Computed values

PET-OMat-S (machine-learned potential) run on TaHfC2 [P4/mmm], 1/1 superlattice finished: B_0 = 271 GPa
DFT-r2SCAN run on HgSrO2 [R-3m], (0001)-plane biaxial strain: +0.75% finished: atomic volume = 20.6 A^3/atom [experiment: unstrained HgSrO2 (P3221): volume 20.14 Å³/atom (diffraction)]
MACE-MPA-0 (machine-learned potential) run on AlCoRhTi [P4mm] finished: atomic volume = 13.4 A^3/atom
PET-OMAD-S (machine-learned potential) run on zircon-type ScPO4 [I41/amd] finished: B_0 = 158 GPa
DFT-r2SCAN run on ordered Si0.5Ge0.5 [Pmma] finished: longest Si–X distance (X = first-shell neighbor) = 2.401 angstrom
DFT-PBE run on 3C-SiC [F-43m], -3% uniaxial strain along [001] (remark: doubtful: the result may have an error that comes from the set-up or the analysis) finished: conduction-band effective mass = 0.30 m₀ [experiment: unstrained SiC (3C, F-43m): electron mass 0.32 m_e (conductivity)]
DFT-PBEsol run on Nb3CN2 [I4/mmm] finished: N(E) within ~0.2 eV of E_F = 0.443 states/eV per atom, shear modulus (VRH average) = 172.6 GPa, Young's modulus (Voigt–Reuss–Hill average) = 438.9 GPa, elastic stiffness coefficient c11 = 557.0 GPa, elastic stiffness coefficient c12 = 296.6 GPa, elastic stiffness coefficient c13 = 118.9 GPa
DFT-r2SCAN run on AlB2-type yttrium diboride finished: atomic volume = 12.1 A^3/atom [experiment: volume 11.98 Å³/atom (diffraction)]
r2SCAN+rVV10 run on InB2N2P [I-4m2] (remark: doubtful: the gap is so narrow that the bands may be inverted) finished: m_h* (harmonic average over directions) = 0.245 m₀
DFT-PBEsol run on cubic zirconium monocarbide, (001)-plane biaxial strain: +3% finished: N(E) within ~0.2 eV of E_F = 0.152 states/eV per atom, average Fermi velocity = 5.445 10⁵ m/s, isotropically averaged Drude plasma energy = 3.228 eV, in-plane Drude plasma frequency = 3.259 eV, bare c-axis plasma frequency ω_p,c = 3.163 eV, direction-averaged ρλ = 29.59 10⁻¹⁶ Ω m²
DFT-PBEsol run on Cu3Au-type Ir3Nb, in the HfIr3 lattice finished: ρ(300 K) = 9.0 μΩ cm
SCAN run on TiCu2Al [P2/m], on the lattice of NiCu2Al (remark: doubtful) finished: average Fermi velocity = 3.053 10⁵ m/s
DFT-PBEsol run on AlGa2Sb3 [Imm2] (remark: without LO-TO splitting) finished: maximum zone-center phonon frequency (no LO-TO splitting) = 314 cm^-1
DFT-PBEsol run on alpha-zirconium, at 1.5 GPa finished: unit-cell parameter a = 3.167 angstrom, c lattice constant = 5.101 angstrom, mass per unit volume = 6.839 g/cm^3, ⟨d_NN⟩ = 3.138 angstrom, shortest bond length from Zr to its first coordination sphere = 3.138 angstrom, longest Zr–X distance (X = first-shell neighbor) = 3.167 angstrom [experiment: Zr (P63/mmc) at ambient pressure: density 6570 kg/m³ (300 K); Zr (alpha, close-packed hexagonal, P63/mmc) at ambient pressure: a = 3.232, c = 5.147 Å]
HSE06@PBE run on zinc selenogallate [I-4], in the ZnIn2Se4 lattice finished: calculated bandgap = 2.02 eV [experiment: unstrained ZnGa2Se4 (I-4): band gap 2.47 eV (powder, 295 K, diffuse reflectance)]
DFT (LDA) run on AgY [Pm-3m] (remark: without LO-TO splitting) finished: maximum zone-center phonon frequency (no LO-TO splitting) = 128 cm^-1